Crystal  Space group  Case  Functional  V/N [A^3/atom]  measured
ZrHf2O6  P-3m1, No. 164  external pressure of 5 GPa  GGA-PBE  10.8  -
SnMg2GeO6  R3, No. 146  -  rigid-ion Morse (force field)  10.5  -
Zr2CN  P3m1  -  GGA-PBEsol  12.3  -
CsCl-type cesium iodide  Pm-3m, No. 221  -  DFT-LDA  42.9  volume = 47.62 Å³/atom (diffraction)
Cr4ZrHfN6  P3m1, No. 156  -  GGA-PBE  10.0  -
SnHgCO  R3m, No. 160  -  GGA-PBE  17.2  -
TaVO5  Cmmm  -  r2SCAN meta-GGA  17.1  TaVO5 (Pnma): volume = 16.19 Å³/atom (diffraction)
hafnium titanate  Pnc2, No. 30  -2.4% (001) biaxial strain  RPBE  11.5  -
MoW2S3Se3  Cm, No. 8  -  PBE+D3(BJ)  18.6  -
ScAgSe2  R-3m, No. 166  -  MACE-MPA-0 (machine-learned potential)  22.6  -
NiCo2Ta3B  Fd-3m, No. 227  -  GGA-PBE  13.3  -
W5Mo2N7  P-6m2  at 6 GPa  MACE-MPA-0 (machine-learned potential)  9.8  -
Pd3Sn2Ge  R-3m, No. 166  -  SevenNet-0 (machine-learned potential)  18.7  -
Ga4TeSeS2  P3m1, No. 156  -  rVV10  25.4  -
Cd5S2Se2Te  I-4m2, No. 119  -  optB88-vdW  29.3  -
rhombohedral aluminum carbide  -  -1.5% (0001) biaxial strain  CHGNet 0.3.0 (machine-learned potential)  11.4  unstrained Al4C3 (R-3m): volume = 11.42 Å³/atom (diffraction)
wurtzite SiGe  P63mc  -  rev-vdW-DF2  22.1  -
BaMn2As2  I4/mmm  +3% biaxial strain in the (110) plane  GGA-PBEsol  21.8  -
ZrLaBr2  R3m, No. 160  +0.5% (0001) biaxial strain  DFT-LDA  28.0  -
PtNi3Si4  Pm, No. 6  +1.2% [001] uniaxial strain  PET-OMAD-S (machine-learned potential)  12.7  -
AlGaIn2As4  Cm, No. 8  -  PBE+D3  26.3  -
rhombohedral bismuth  -  -  revPBE  38.2  volume = 34.99 Å³/atom (4 K, diffraction)
CdHgSSe  R3m  -  DFT-LDA  26.1  -
Al  Fm-3m  -  SCAN  16.1  volume = 16.60 Å³/atom (diffraction)